Calculated properties

With r2SCAN+rVV10, we obtain for monoclinic InTaCl8 in P2 a calculated band gap of 2.91 eV.
With DFT (PBEsol), we obtain for tetragonal Pb2HfTiO6 in P4mm (+0.5% uniaxial strain along [001]) a ΔE vs. the undeformed cell of 0.058 meV per atom and a uniaxial stress (tension positive) of 0.492 GPa.
Calculations on rhombohedral Hf8C5 in R-3m (-2% biaxial strain in the (0001) plane) with DFT (PBEsol) yield a calculated band gap of 0.00 eV.
Calculations on rhombohedral magnesium silicon arsenide (MgSiAs2) in R-3m (+3% biaxial strain in the (0001) plane) with DFT (PBEsol) yield an atomic volume of 19.3 Å3/atom.
Calculations on monoclinic Si2CGe in Cm (+3% uniaxial strain along [100], other dimensions held) with DFT (LDA) yield a density of states within about 0.4 eV of the Fermi energy of 0.195 states/eV per atom.
With PET-OMat-S (machine-learned potential), we obtain for SnGeC3 in R3m a lowest zone-centre optic mode frequency (negative when imaginary) of 65.60 1/cm.
Calculations on monoclinic LaScAlBiO6 in Pm with optB86b-vdW (remark: doubtful: it includes the strain energy of another functional's geometry) yield a formation enthalpy of -2.91 eV atom⁻¹.
With MACE-MPA-0 (machine-learned potential), we obtain for cubic potassium metaantimonate (KSbO3) in Pm-3m (at 2 GPa) an atomic volume of 12.9 Å3/atom. As measured, KSbO3 (R-3) at ambient pressure has a volume of 15.11 Å³/atom (diffraction).
With DFT (r2SCAN), we obtain for zinc-blende aluminum antimonide (-1.5% biaxial strain in the (001) plane) a ΔE vs. the undeformed cell of 3.791 meV per atom and a mean in-plane stress σ∥ (positive = tensile) of -1.401 GPa.
With MACE-MPA-0 (machine-learned potential), we obtain for trigonal PbGe2SeTe2 in P3m1 a second-order elastic constant C44 of 11.12 GPa, a Poisson's ratio νH in the Hill approximation of 0.308, a longitudinal wave speed cL in a polycrystal of 2.663 km s⁻¹, a polycrystalline shear wave velocity of 1.404 km s⁻¹ and a θD from elastic constants of 151.7 K.
With DFT (r2SCAN), we obtain for orthorhombic Pb3GeSn2 in Imm2 an a of 4.686 Å, a lattice constant b of 14.02 Å, a unit cell dimension c of 6.636 Å, a D_calc of 7.099 g/cm^3, a nearest-neighbor distance averaged over all atoms of 2.809 Å and a minimum first-shell distance around Sn of 2.913 Å.
With PET-MAD-S 1.6 (machine-learned potential), we obtain for monoclinic LiScN2I2 in P2_1/c an atomic volume of 28.4 Å3/atom.
With PET-MAD-S 1.6 (machine-learned potential), we obtain for orthorhombic Mg3SeTe2 in Imm2 (remark: without LO-TO splitting) a maximum zone-center phonon frequency (no LO-TO splitting) of 286 1/cm.
With DFT (PBE), we obtain for SiGe in Cm (+1% biaxial strain in the (001) plane) a CBM effective mass of 0.15 m_0.
Calculations on CrNbO4 in Cmmm with revPBE (remark: doubtful: it includes the strain energy of another functional's geometry) yield a formation enthalpy of -2.11 eV atom⁻¹.
With DFT (PBEsol), we obtain for TaMo2CN2 in Cm (+1.6% biaxial strain in the (100) plane, other dimensions held) a density of states within about 0.2 eV of the Fermi energy of 0.303 states/eV per atom, a ΔE vs. the undeformed cell of 13.40 meV per atom and a mean in-plane stress σ∥ (positive = tensile) of 12.79 GPa.
With DFT (PBEsol), we obtain for BaNiS2 in P4/nmm (remark: doubtful) a density of states within about 0.2 eV of the Fermi energy of 0.496 states/eV per atom.
Calculations on a sheet of TiSSe (on the lattice of SnSSe) with hybrid DFT (HSE06) yield a calculated band gap of 1.13 eV.
With WC, we obtain for monoclinic BaPbTi2O6 in Pm a calculated minimum direct band gap of 1.953 eV.
Calculations on alpha-NiS in P63/mmc with DFT (r2SCAN) (remark: without LO-TO splitting) yield a maximum zone-center phonon frequency (no LO-TO splitting) of 294 1/cm. When NiS (R3m) is measured, the highest zone-centre phonon is 370 cm⁻¹ (Raman).
Calculations on WPtS4 in P-6m2 with DFT (LDA) yield an atomic volume of 17.8 Å3/atom.
With SevenNet-0 (machine-learned potential), we obtain for α-gallium nitride (+2.4% biaxial strain in the (0001) plane) a ΔE vs. the undeformed cell of 15.33 meV per atom and a mean in-plane stress σ∥ (positive = tensile) of 8.362 GPa.
With DFT (r2SCAN), we obtain for Sn3SiO8 in C2/m (+1% biaxial strain in the (001) plane, other dimensions held) a nearest-neighbor distance averaged over all atoms of 1.912 Å, a minimum first-shell distance around Sn of 2.011 Å and a distance from Sn to its farthest first-shell neighbor of 2.114 Å.
With DFT (PBEsol), we obtain for tetragonal NbOF2 in P4/mmm an atomic volume of 15.8 Å3/atom.